First-principles data

SrS3 [Pc] was studied in DFT-r2SCAN, where its volume equals 25.2 A^3/atom.
Within MACE-MPA-0 (machine-learned potential), Sc5GaN6 [P2/m] is found to have a volume of 11.2 A^3/atom.
tetragonal TiGeAs [P4/nmm, #129] was studied in MACE-MPA-0 (machine-learned potential), where its volume equals 16.6 A^3/atom.
Within Tersoff (force field), tetragonal GeSi$_{2}$ [I4$_{1}$/amd, #141] (uniaxially strained by +1% along [100]) is found to have a volume of 21.0 A^3/atom.
Within r²SCAN+SOC, orthorhombic AlAuLiCa [Cmc2$_{1}$, #36] is found to have a volume of 21.1 A^3/atom.
KNaCdSnS4 [I-4] was studied in DFT (LDA) (remark: doubtful: it relaxed to a cell whose proportions differ from the given one's by over 8%), where its volume equals 24.7 A^3/atom.
CrSb2 [I4/mcm] was studied in OFR2, where its volume equals 19.9 A^3/atom. Measurements on CrSb2 (Pnnm) find a volume of 22.59 Å³/atom (diffraction).
Within DFT-r2SCAN, orthorhombic BeBaSi [Pnma, #62] is found to have a volume of 25.6 A^3/atom.
trigonal Sn$_{3}$Pb$_{3}$S$_{4}$Se$_{2}$ [P3m1, #156] (uniaxially strained by +1% along [0001]) was studied in DFT-r2SCAN, where its volume equals 26.8 A^3/atom.
rhombohedral TiHf$_{3}$N$_{3}$ [R3m, #160] was studied in DFT-PBEsol, where its volume equals 12.4 A^3/atom.
orthorhombic Hf$_{4}$CN [Cmmm, #65] was studied in MS1, where its volume equals 15.6 A^3/atom.
cubic Zn$_{7}$P [Fm-3m, #225] was studied in DFT-PBEsol, where its volume equals 14.3 A^3/atom.